First-principles data

When tungsten dioxide (Fddd) is calculated with PBEsol, the volume is 10.7 Å³/atom. Measurements on WO2 (P21/c) find a volume of 11.09 Å³/atom (diffraction).
When NaFeO₆I (P312) is calculated with r²SCAN, the volume is 12.3 Å³/atom.
We ran PBEsol on LaZnAl (Pnma) and found that its volume is 22.2 Å³/atom.
We ran LDA on ZrAlMoN₃ (I4mm) and found that its volume is 9.9 Å³/atom.
When TaNb₂WMo₄ (P2/m) is calculated with PBEsol, the volume is 16.1 Å³/atom.
When Hf₂Ni₃ (Cmce) is calculated with HSE06, the volume is 14.9 Å³/atom.
We ran PBEsol on CoIrRu16 (C2/m) and found that its volume is 13.2 Å³/atom.
We ran PBEsol on Ga₂In₂B₂AsSb₅ (Pmm2) and found that its volume is 25.4 Å³/atom.
When Ru₂CuAl₃ (Pmma) is calculated with PET-OMAD-S (machine-learned potential), the volume is 13.1 Å³/atom.
When VRh (Cmmm) is calculated with PBEsol, the volume is 13.2 Å³/atom. Experiment gives VRh (P4/mmm) a volume of 13.58 Å³/atom (diffraction).
When YScSe₂ (Cm) is calculated with PBEsol, the volume is 21.5 Å³/atom.
When HgMg₂S₂Se (P3m1) is calculated with PBEsol, the volume is 24.6 Å³/atom.